## CdZn4SSe4 (R3m)
r2SCAN meta-GGA results
hole eff. mass (directional harmonic avg.): 0.401 m0

## CuLa2PdSb4 (#115)
DFT (PBEsol) results
D(E) averaged from about 0.2 eV below to about 0.2 eV above E_F: 0.438 states/eV per atom

## wurtzite InP (#186)
GFN1-xTB (tight binding) results
atomic volume: 26.7 Å³/atom
experiment: InP (F-43m): volume 25.41 Å³/atom (diffraction)

## CPH6F, sheet
DFT (PBEsol) results
remark: doubtful
IP: 6.80 eV

## Mo2NbTi (#225)
DFT (PBE) results
theoretical band gap: 0.00 eV

## Na2H3CO4F (#11), (010) in-plane biaxial strain of -2%
DFT (PBEsol) results
atomic volume: 9.5 Å³/atom

## BCr (#63), (001) in-plane biaxial strain of -0.8%
SevenNet-l3i5 (machine-learned potential) results
atomic volume: 8.3 Å³/atom
experiment: unstrained BCr (Cmcm): volume 8.50 Å³/atom (diffraction)

## AgAuPt2 (#10), (001) in-plane biaxial strain of +0.75%
DFT (PBEsol) results
D(E) averaged from about 0.2 eV below to about 0.2 eV above E_F: 0.516 states/eV per atom
elastic strain energy: 1.940 meV/atom
average of the two in-plane principal stresses (tension taken as positive): 2.538 GPa

## CrO12W3 (#25)
PET-MAD-S 1.6 (machine-learned potential) results
atomic volume: 13.6 Å³/atom

## antifluorite GeMg2 (#225), cell parameters taken from Mg2Si
r2SCAN meta-GGA results
remark: doubtful
compression modulus: 60 GPa
experiment: unstrained GeMg2 (Fm-3m): bulk modulus 54.6 GPa (single crystal, from measured single-crystal elastic constants)

## AlGa3P2Sb2 (#25)
DFT (PBE) results
lattice parameter a: 4.137 Å
lattice parameter b: 4.140 Å
lattice parameter c: 11.75 Å
calculated density: 4.468 g cm⁻³
average nearest-neighbor distance: 2.493 Å

## GaInO3 (#8), +1.6% strain applied along the [001] axis
DFT (PBEsol) results
electron band mass: 0.18 m0

## MoS2Se2W (#187), +1% strain applied along the [1-100] axis
DFT-LDA results
elastic strain energy: 1.201 meV/atom
uniaxial stress (tension positive): 2.089 GPa

## NbP (#109)
PET-OMAD-S (machine-learned potential) results
lowest zone-center optical phonon frequency (negative if imaginary): 170.0 cm-1

## CoMoSi4 (#166), external pressure of 1.5 GPa
DFT (PBEsol) results
atomic volume: 13.9 Å³/atom

## MoNb3W2 (#156), uniaxial ε_[11-20] = +1.6%, ε_⊥ = 0
optB88-vdW results
D(E) averaged from about 0.2 eV below to about 0.2 eV above E_F: 0.634 states/eV per atom
elastic strain energy: 4.417 meV/atom
uniaxial stress (tension positive): 4.899 GPa

## MgN2Sn (#160)
DFT (PBE) results
compression modulus: 114 GPa

## AlCs2I6Li (#123)
MACE-MPA-0 (machine-learned potential) results
atomic volume: 41.9 Å³/atom

## Bi3Sr5 (#193), +2.25% strain applied along the [1-100] axis
r2SCAN meta-GGA results
D(E) averaged from about 0.4 eV below to about 0.4 eV above E_F: 0.277 states/eV per atom

## Co11Ti5 (#99)
PET-OMat-S (machine-learned potential) results
stiffness matrix element C44: 100.7 GPa
Poisson's ratio (Voigt–Reuss–Hill average): 0.322
polycrystalline longitudinal sound velocity: 5.756 km/s
shear sound speed (polycrystalline): 2.949 km/s
Debye temperature derived from elastic moduli: 430.2 K

## NTi (#225), cell parameters taken from HfN
DFT (PBEsol) results
compression modulus: 115 GPa
experiment: unstrained NTi (rock salt (B1), Fm-3m): bulk modulus 288 GPa

## SSeTeZn3 (#156)
PET-MAD-S 1.6 (machine-learned potential) results
stiffness matrix element C44: 26.02 GPa
Poisson's ratio (Voigt–Reuss–Hill average): 0.286
polycrystalline longitudinal sound velocity: 4.377 km/s
shear sound speed (polycrystalline): 2.397 km/s
Debye temperature derived from elastic moduli: 277.8 K

## HfSnTe4 (#164)
optB88-vdW results
compression modulus: 26 GPa

## NTa (#225), cell parameters taken from ZrN
PBE+SOC results
theoretical band gap: 0.00 eV
experiment: unstrained NTa (NaCl type, Fm-3m): band gap 0 eV (a metal, no gap)